crystal & space group & system & functional & remark & result & observed \\
\hline
Pb4SSeTe2 & R3m & +3% equibiaxial strain in (0001), other strain components zero & GFN1-xTB (tight binding) & - & E(ε) − E(0) 28.41 meV/atom; average in-plane normal stress (+ tensile, − compressive) 5.178 GPa & - \\
BaSrTi2O6 & Cm & -2% biaxial strain in the (001) plane & MACE-MPA-0+D3(BJ) (machine-learned potential) & - & minimum optical phonon frequency ω_min at the Γ point (imaginary modes negative) 99.85 cm-1 & - \\
Mg2ZnO3 & I4/mmm & (001) biaxial strain, ε = +1.6% & DFT-PBEsol & - & volume 10 Å³/atom & - \\
Pt6GeAl & P4/mmm & at 1.5 GPa & DFT-PBEsol & - & computed energy gap 0.0 eV & - \\
In6AsSb5 & P3m1 & +3% biaxial strain in the (0001) plane & DFT-r2SCAN & - & E(ε) − E(0) 16.64 meV/atom; average in-plane normal stress (+ tensile, − compressive) 2.531 GPa & - \\
Fe2Co3PtNi6 & Pm & +2% equibiaxial strain in (010), other strain components zero & optB88-vdW & - & net spin moment 1.2 μB/atom & - \\
Hf2ZrSnO8 & R3m & - & DFT-PBE & - & computed energy gap 2.5 eV & - \\
Pt2GeSi & Pmc21 & - & DFT-PBEsol & - & minimum optical phonon frequency ω_min at the Γ point (imaginary modes negative) 16.52 cm-1 & - \\
MgZn3O4 & P3m1 & - & HSE06@PBE & - & computed Eg (direct) 2.863 eV & Mg0.25Zn0.75O (alloy, wurtzite, P63mc): band gap = 3.8 eV (film, 300 K, optical absorption) \\
SnSi5 & C2/m & - & PET-OMat-S (machine-learned potential) & - & bulk modulus K 74 GPa & - \\
Al2AsSb & P3m1 & - & PBEsol0 & - & computed Eg (direct) 1.554 eV & - \\
Zr5CN4 & R-3m & - & PET-MAD-S 1.6 (machine-learned potential) & - & bulk modulus K 214 GPa & - \\
Si2C3 & I-4m2 & uniaxial [001] strain of +2.4% & DFT-HSE06 & - & computed energy gap 1.9 eV & - \\
TiC & Fm-3m & with the lattice vectors of HfC & DFT-PBE & - & mean NN distance 2.326 angstrom; average nearest-neighbor distance at the 6-coordinate Ti site 2.326 angstrom & - \\
Ga3AlSb2As2 & P3m1 & - & PET-OMat-S (machine-learned potential) & - & ΔEf -0.2 eV per atom & - \\
CuO & P4_2/mmc & at 8 GPa & DFT-PBE & - & volume 11 Å³/atom & CuO (C2/c) at ambient pressure: volume = 10.13 Å³/atom (diffraction) \\
CdS & P63mc & - & B3LYP & - & computed Eg (direct) 2.472 eV & CdS (sphalerite, F-43m): band gap = 2.42 eV (298 K) \\
W2MoTaS8 & P-6m2 & - & GFN1-xTB (tight binding) & - & density of states within about 0.4 eV of the Fermi energy 0.231 states/eV per atom; Hill shear modulus 28.91 GPa; Young's modulus (Voigt–Reuss–Hill average) 74.80 GPa; elastic stiffness constant C11 176.3 GPa; elastic stiffness constant C12 43.42 GPa; elastic stiffness constant C13 13.85 GPa & - \\
Ca4AsI5 & I4/mmm & - & DFT (LDA) & - & volume 37 Å³/atom & - \\
BaSrHf2O6 & Amm2 & - & SevenNet-l3i5 (machine-learned potential) & - & ΔEf -3.4 eV per atom & - \\
PbZnTe2 & P6_3mc & - & rVV10 & - & ρ 6.390 g/cm^3; mean NN distance 2.803 angstrom; a 4.400 angstrom; unit cell dimension c 16.36 angstrom; average Te-site bond length (first coordination sphere) 2.709 angstrom & - \\
GaMgInO4 & R3m & - & SevenNet-0 (machine-learned potential) & without LO-TO splitting & top zone-centre optical mode 613 cm-1 & - \\
Co2Ge & Pnma & - & DFT-PBEsol & - & volume 11 Å³/atom & - \\
ZrTa2Mn3Si6 & Immm & - & DFT-PBE & - & volume 14 Å³/atom & - \\